DFT results

| Crystal | Space group | System | Functional | Result | experiment |
|---|---|---|---|---|---|
| CsCl-type RuSi | Pm-3m | at 12 GPa | PET-MAD-S 1.6 (machine-learned potential) | volume per atom 11.8 Å³/atom | - |
| orthorhombic BiVN₂Br₂ | Amm2 | - | r2SCAN+rVV10 | calculated band gap E_g 0.00 eV | - |
| hexagonal TiMoN₂ | P6̄m2 | - | GGA-PBEsol | formation energy from the elements -1.16 eV per atom | - |
| monoclinic ordered In₀.₅Ga₀.₅Te₀.₅Se₀.₅ | P2/m | - | r²SCAN | volume per atom 25.8 Å³/atom | - |
| cubic MgO | F4̄3m | same cell size and shape as ZnO | GGA-PBEsol | Voigt–Reuss–Hill shear modulus 45.70 GPa; isotropic Young's modulus in the Voigt–Reuss–Hill (VRH) scheme 122.3 GPa; elastic stiffness coefficient c11 151.6 GPa; elastic stiffness coefficient c12 113.8 GPa; elastic stiffness coefficient c44 81.29 GPa | unstrained MgO (Fm-3m): shear modulus = 131 GPa; unstrained MgO (cubic, Fm-3m): Young's modulus = 300 GPa (polycrystal, 293 K) |
| CuC2N2S2 | P-1 | - | PBE+D3(BJ) | longest C–neighbour distance in the first coordination sphere 1.182 angstrom | - |
| paraelectric hexagonal YGaO₃ | - | P = 3 GPa | PET-MAD-S 1.6 (machine-learned potential) | volume per atom 12.2 Å³/atom | - |
| CsCl-type ScAl | - | under biaxial strain of +4.5% in the (111) plane | GGA-PBEsol | lowest optical phonon frequency at Γ (imaginary shown as negative) 234.9 cm-1 | - |